Crystal & Space group & Case & Functional & Remark & Result & measured \\
\hline
Hf2 Sc9 Zr1 & Immm, no. 71 & - & HSEsol & - & calculated band gap 0.00 eV & - \\
RbCeS2 & R-3m & - & PET-OMat-S (machine-learned potential) & - & volume 30.3 Å³/atom & volume = 29.77 Å³/atom (293 K, diffraction) \\
Hf1 N4 Ti2 V1 & I4/mmm, no. 139 & - & PET-OMAD-S (machine-learned potential) & not the ground state & formation energy -1.72 eV/atom & - \\
S2 Se1 Te2 Zn5 & Cm, no. 8 & -2% biaxial strain in the (001) plane & DFT-HSE06 & - & volume 23.4 Å³/atom & - \\
Bi6 Ca1 In3 Sr2 & C2/m, no. 12 & - & HISS+SOC & - & calculated band gap 0.00 eV & - \\
Ag2 Cd1 Ge1 S4 & I-42m, no. 121 & -1% uniaxial strain along [100] & PET-OMat-S (machine-learned potential) & without LO-TO splitting & highest zone-center phonon frequency 346 cm-1 & - \\
PbVO2H & P4/mmm & - & r²SCAN+rVV10 & not the ground state & density of states within about 0.2 eV of the Fermi level 0.368 states/eV per atom; spin polarisation near the Fermi level 96.67 %; largest spin moment on one atom 1.806 μB & - \\
BiRhI6 & C2 & -1.5% uniaxial strain along [100] & HSE06+D3(BJ) & - & volume 35.7 Å³/atom & - \\
beta-gallium(III) oxide & - & +1% biaxial strain in the (001) plane & DFT-r2SCAN & - & static dielectric constant 11.1 & unstrained Ga2O3 (C2/m): static permittivity = 10 (approximate) \\
Ce2 H4 Te1 & R-3m, no. 166 & - & DFT-r2SCAN & - & net magnetic moment 0.29 μB/atom & - \\
Cl2 Mn1 O2 Sr2 & I4/mmm, no. 139 & -1.6% uniaxial strain along [001] & DFT-r2SCAN & - & volume 18.4 Å³/atom & - \\
L12 Ag3In & - & - & r²SCAN+SOC & - & volume 18.3 Å³/atom & volume = 17.79 Å³/atom (diffraction) \\
S8 Ta2 V1 W1 & Pmm2, no. 25 & - & HSE06+D3(BJ) & - & formation energy -1.18 eV/atom & - \\
Hf1 Si6 Ti2 & C222, no. 21 & - & AM05 & - & formation energy -0.66 eV/atom & - \\
HfIrCoAl & F-43m & - & TPSS & - & net magnetic moment 0.25 μB/atom & - \\
Cd1 Cu1 La2 Si2 & P-6m2, no. 187 & - & PET-OMat-S (machine-learned potential) & - & elastic constant C44 48.04 GPa; Poisson's ratio (Hill average) 0.255; longitudinal speed of sound in a polycrystal 4.590 km/s; transverse speed of sound in a polycrystal 2.632 km/s; elastic Debye temperature 304.9 K & - \\